Calculated properties

Bi2Te3 (bismuth telluride) (space group R-3m) (+2.4% biaxial strain in the (0001) plane) was studied in GFN1-xTB (tight binding) (remark: without LO-TO splitting), where its top zone-centre optical mode equals 169 cm⁻¹. As measured, unstrained Bi2Te3 (tetradymite, R-3m) has a highest zone-centre phonon of 134 cm⁻¹ (Raman spectroscopy).
face-centered cubic cobalt was studied in DFT-PBEsol, where its D(E) averaged from about 0.2 eV below to about 0.2 eV above E_F equals 1.185 states/eV per atom, its average Fermi velocity equals 3.698 10⁵ m/s, its degree of spin polarisation around E_F equals -73.37 % and its maximum atom-resolved spin moment equals 1.694 μ_B. Measurements on Co (cubic close-packed (fcc), nanocrystalline, Fm-3m) find an ordered moment of 1.8 μB (film, 21.6 nm, for Co, 300 K, SQUID magnetometry).
Mn6OsPtN2 (space group P4/mmm) was studied in PET-OMat-S (machine-learned potential), where its bulk elastic modulus equals 131 GPa.
Within DFT (r2SCAN), CaIn (space group Pm-3m) is found to have a D(E) averaged from about 0.2 eV below to about 0.2 eV above E_F of 0.444 states/eV per atom and an average Fermi velocity of 9.592 10⁵ m/s.
In4SbBi3 (space group Amm2) (+1.6% uniaxial strain along [010]) was studied in DFT-PBEsol, where its cell volume per atom equals 29 Å³ per atom.
Within DFT (LDA), InFeNAs (space group P3m1) is found to have an E_f of -0.1 eV per atom.
Mg6ZnO7 (space group R-3m) (+0.8% uniaxial strain along [0001]) was studied in rigid-ion Morse (force field), where its cell volume per atom equals 9 Å³ per atom.
Li2MnN2 (space group P-3m1) (+0.75% uniaxial strain along [1-100]) was studied in PET-OMat-S (machine-learned potential), where its strain energy per atom equals 0.457 meV/atom and its uniaxial stress (tension positive) equals 2.325 GPa.
Within DFT-PBEsol, CoAg4 (space group P-1) is found to have an E_f of 0.3 eV per atom.
Within DFT-PBEsol, KLuHf2O6 (space group Pmm2) is found to have an a-axis length of 4.003 Å, a b-axis lattice constant of 8.141 Å, a unit-cell edge length c of 4.150 Å, a density of 8.190 g cm⁻³ and an average nearest-neighbor distance of 2.108 Å.
Within DFT-PBEsol, Fe2CoPd (space group P4/mmm) is found to have a cell volume per atom of 12 Å³ per atom.
Within PET-MAD-S 1.6 (machine-learned potential), W2MoGe3Si3 (space group I4mm) is found to have a bulk elastic modulus of 183 GPa.
Within DFT (LDA), Al4Ga3As7 (space group R3m) (R3m order with 43% unlike pairs) (remark: doubtful: it includes the strain energy of another functional's geometry) is found to have an E_f of -0.4 eV per atom.
Within DFT-PBEsol, InSc4N5 (space group R-3m) is found to have a CBM effective mass of 0.36 m_e.
Within DFT (r2SCAN), BaCaLaAsO6 (space group F-43m) (remark: doubtful) is found to have a hole effective mass (harmonic mean over directions) of 1.681 m_e.
Within PET-OMAD-S (machine-learned potential), a freestanding sheet of TiSeTe is found to have a mean 2D Young's modulus of 44.27 N/m.